Formula  Symmetry  System  Method  Remark  Result  measured
YHfNO2  I212121  -  GGA-PBEsol  -  volume 12.8 Å³ per atom  -
ordered Ga0.5Al0.5N  #129  +1.5% shear strain between [110] and [001]  mBJ  -  computed minimum direct band gap 3.729 eV  -
VTaGe  #129  -  optB88-vdW  -  volume 15.5 Å³ per atom  -
Al2RbKO4  #82  -  LDA  -  average ε∞ 2.821; n_avg (long-wavelength limit, mean over directions) 1.679; birefringence (ne − no) -0.008  -
Sr4As  #221  -  LDA  -  volume 43.5 Å³ per atom  -
YCuS2  #62  -  r²SCAN  -  volume 20.2 Å³ per atom  volume = 21.06 Å³/atom (diffraction)
TiZrCa2N4  #99  -  HSE03  -  computed minimum direct band gap 1.932 eV  -
CrMnB2  #38  -  r²SCAN+SOC  -  mean density of states in a window of roughly ±0.2 eV centred on EF 0.495 states/eV per atom; maximum spin magnetic moment on a single atom 2.627 μB; magnitude of the largest atomic orbital magnetic moment 0.010 μB  -
NiPt7  #225  -  HSE  -  min. optical phonon freq. at Γ (imag. as negative) 77.20 cm⁻¹  -
AsO2  #229  -  LDA  -  volume 11.1 Å³ per atom  AsO2 (Pnma): volume = 13.63 Å³/atom (diffraction)
TiTeSe4  #12  -  HSE06+D3(BJ)  -  ΔHf -0.60 eV per atom  -
Ta7Mo  Cmmm  -2.4% biaxial strain in the (010) plane  HSE  -  mean density of states in a window of roughly ±0.2 eV centred on EF 0.949 states/eV per atom; energy difference ΔE with respect to the unstrained lattice 19.45 meV atom⁻¹; direction-averaged in-plane stress σip (positive for tension) -7.654 GPa  -
Ga5NP3As  #44  -  r²SCAN  -  effective mass of electrons 0.12 mₑ  -
MoZrSe4  #12  -  optB86b-vdW  -  mean density of states in a window of roughly ±0.2 eV centred on EF 0.787 states/eV per atom; spin polarization near EF 16.07 %; maximum spin magnetic moment on a single atom 0.694 μB  -
SnCdNa2Se4  #82  -  r²SCAN  -  directionally averaged hole effective mass (harmonic mean) 0.578 mₑ  -
ZnPd5Se  #123  -  AM05  -  mean density of states in a window of roughly ±0.2 eV centred on EF 0.255 states/eV per atom  -
AgBa2Si  #160  -  GGA-PBEsol  doubtful  intrinsic resistivity at 300 K 53.0 μΩ·cm  -
Pb3HgS4  #215  -  N12-SX  -  computed bandgap energy 0.75 eV  -
Ba2NF  R-3m  at 8 GPa  PET-OMAD-S (machine-learned potential)  -  volume 19.8 Å³ per atom  -
CdPbBr2I2  #12  -  HSE06+D3(BJ)  -  computed minimum direct band gap 3.672 eV  -
RuSc2PbO6  #146  +2% biaxial strain in the (0001) plane, other dimensions held  r²SCAN  -  min. optical phonon freq. at Γ (imag. as negative) -414.5 cm⁻¹  -
Ba4AsP  P4/mmm  -  GGA-PBEsol  -  in-plane ρ0 × λ (⊥ c) 25.71 10⁻¹⁶ Ω m²; ρ0 × λ (∥ c) 28.33 10⁻¹⁶ Ω m²; ν_VRH 0.349; polycrystalline longitudinal elastic wave velocity vl 3.016 km/s; polycrystalline transverse sound velocity 1.453 km/s; Debye temperature derived from elastic moduli 145.9 K  -
SnZnPbMgTe4  #10  -  GGA-PBEsol  -  ΔHf -0.38 eV per atom  -
ordered Ba0.25Ca0.75Te  #221  on the lattice of BaSr3Te4  r²SCANh  -  computed minimum direct band gap 2.676 eV  -
Al3CuPd2  #164  -  GGA-PBEsol  -  ΔHf -0.69 eV per atom  -
PdNO2F6  Cmmm  at 1.5 GPa  r²SCAN+D3(BJ)  -  lattice parameter b 6.799 Å; c-axis lattice parameter 5.439 Å; D_calc 3.758 g/cm3; average nearest-neighbor distance 1.645 Å  -
CdSrRb2Cl6  #225  -  HSE  -  computed minimum direct band gap 5.618 eV  -
A15 SnNb3  -  -  v2-sregTM  -  mean density of states in a window of roughly ±0.2 eV centred on EF 1.456 states/eV per atom  -
FeCu2Br4  #121  -  HSE  -  frequency of the highest optical mode at Γ in the computed cell 243.7 cm⁻¹; maximum spin magnetic moment on a single atom 3.627 μB  -
ordered Mg0.75Cd0.25O  #47  -  DD-r²SCANH  -  computed minimum direct band gap 5.625 eV  -
HfV2Al2In2  Imm2  -  PET-OMat-S (machine-learned potential)  -  ΔHf -0.05 eV per atom  -
CuSi2  #123  -  r²SCAN  -  ΔHf 0.34 eV per atom  -